Computed values

- Nb$_{2}$Rh$_{3}$ in I4/mmm: DFT-r2SCAN (remark: doubtful: it includes the strain energy of another functional's geometry) formation energy -0.4 eV/atom
- PbGe$_{3}$S$_{4}$ in Pmmm: DFT (LDA) (remark: doubtful: it includes the strain energy of another functional's geometry) formation energy -0.4 eV/atom
- MgZnTe2 in P3m1: DFT (LDA) formation energy -0.5 eV/atom
- Zr2Sn in P63/mmc: SevenNet-0 (machine-learned potential) formation energy -0.5 eV/atom
- Ca3Sc3Si2TaO14 in P321: DFT-PBEsol formation energy -3.3 eV/atom
- LiMoPO in Pmma: DFT-r2SCAN formation energy -1.2 eV/atom
- Ti$_{2}$Pt$_{3}$Ni$_{3}$ in Pmmm: PET-OMat-S (machine-learned potential) formation energy -0.7 eV/atom
- Ba$_{2}$Ir$_{2}$Al$_{7}$Cd in P2/m: MACE-MPA-0 (machine-learned potential) formation energy -0.4 eV/atom
- fluorite-type SnO$_{2}$ in Fm$\bar{3}$m: r2SCAN+D3(BJ) formation energy -1.7 eV/atom [measured: SnO2 (rutile, P42/mnm): formation enthalpy = -138.8 kcal/mol]
- LiScPdNi in F$\bar{4}$3m: RPA@r2SCAN (remark: doubtful: it includes the strain energy of another functional's geometry) formation energy -0.4 eV/atom
- WO$_{3}$ in P6/mmm: rVV10 formation energy -2.0 eV/atom [measured: WO3 (P21/c): formation enthalpy = -842.9 kJ/mol]
- In$_{4}$Bi in P$\bar{3}$m1: DFT-PBEsol formation energy 0.0 eV/atom
- Pd2Cu13 in P-1: BEEF-vdW (remark: doubtful: it includes the strain energy of another functional's geometry) formation energy 0.0 eV/atom
- VCu7 in Fm-3m: r2SCAN+rVV10 formation energy 0.1 eV/atom
- C$_{10}$H$_{10}$Br$_{2}$CdN$_{6}$O$_{2}$ in P$\bar{1}$: HSE06+D3(BJ) (remark: doubtful: it includes the strain energy of another functional's geometry) formation energy -0.3 eV/atom
- Mg$_{7}$Se$_{5}$Te$_{2}$ in R3m: PET-OMAD-S (machine-learned potential) formation energy -1.1 eV/atom
- Sn$_{5}$C$_{4}$O in R$\bar{3}$m: r2SCAN+D3(BJ)-ATM formation energy 0.8 eV/atom
- antiperovskite Cr$_{3}$SnN: DFT-HSE06 (remark: doubtful: it includes the strain energy of another functional's geometry) formation energy 0.0 eV/atom
- CH$_{8}$N$_{4}$O$_{4}$Te in P$\bar{1}$: rVV10 formation energy -0.5 eV/atom
- HgSiSe in P3m1: DFT-HSE06 (remark: doubtful: it includes the strain energy of another functional's geometry) formation energy 0.1 eV/atom
- MnCo$_{2}$Al$_{3}$ in P4/mmm: DFT-r2SCAN (remark: doubtful: the cell isn't fully relaxed) formation energy -0.5 eV/atom
- MnPdP in P$\bar{6}$2m: DFT-PBEsol (remark: not the ground state) formation energy -0.4 eV/atom
- LiMgPdSn in P-42m: DFT-r2SCAN formation energy -0.6 eV/atom
- antiperovskite La$_{3}$InO: DFT-r2SCAN formation energy -1.6 eV/atom
- ReFeCoGe in F$\bar{4}$3m: DFT-r2SCAN formation energy 0.2 eV/atom
- Mn$_{4}$FePt$_{3}$ in Pmmm: SevenNet-l3i5 (machine-learned potential) (remark: doubtful: it relaxed to a cell whose proportions differ from the given one's by over 8%) formation energy -0.3 eV/atom
- YSc$_{3}$InN$_{5}$ in Imm2: BEEF-vdW formation energy -1.4 eV/atom
- Mo$_{3}$C$_{2}$ in P4/mbm: r2SCAN+rVV10 formation energy 0.2 eV/atom [measured: Mo3C2 (phase not stated): formation enthalpy = -64 kJ/mol]
- La$_{2}$MgN$_{3}$ in Immm: MACE-MPA-0 (machine-learned potential) formation energy -1.0 eV/atom
- Al$_{2}$Ga$_{2}$BP$_{5}$ in R3m, R3m order with 0% unlike pairs: DFT-HSE06 formation energy -0.4 eV/atom
- La$_{2}$FeIn in P4/mmm: PET-OMat-S (machine-learned potential) (remark: doubtful: it relaxed to a cell whose proportions differ from the given one's by over 8%) formation energy -0.1 eV/atom
- KS$_{3}$ in C2: DFT-PBEsol formation energy -0.5 eV/atom